Simulation summary

We ran PET-MAD-S 1.6 (machine-learned potential) on TaNb2W5 (Cmcm) and found that its volume is 16.7 Å³ per atom.
We ran rVV10 on Cl2 H10 N2 O4 Si3 (P-1) and found that its density is 1.687 g/cm³, its mean distance to the nearest neighbour is 1.441 Å, its lattice constant a is 6.546 Å, its lattice constant b is 8.030 Å, its lattice constant c is 9.709 Å and its mean distance from the Si site to its first shell of neighbours is 1.476 Å.
We ran HSE06+D3(BJ) on As6 B1 Ga2 Sb3 (P3m1) (remark: doubtful: it includes the strain energy of another functional's geometry) and found that its formation energy is 0.15 eV per atom.
We ran r²SCAN+D3(BJ) on C10H10Cl4N2Pt (C2/m) and found that its lattice constant a is 10.18 Å, its lattice constant b is 11.69 Å, its lattice constant c is 6.706 Å, its density is 2.664 g/cm³, its mean distance to the nearest neighbour is 1.323 Å and its β of the conventional cell is 129.4 °. In the lab, it shows b = 11.695 Å (single crystal, 173 K, single-crystal X-ray diffraction, on the paper's own axes).